Computed values

DFT (PBEsol) run on PbSb2O6 in P-31m finished: lattice parameter a = 5.334 Å, c = 5.366 Å, volumetric mass density = 6.866 g/cm^3, mean NN distance = 2.070 Å, average bond length from Sb to its 6 closest atoms = 2.010 Å [observed: a = 5.295, c = 5.372 Å (single crystal, single-crystal X-ray diffraction)]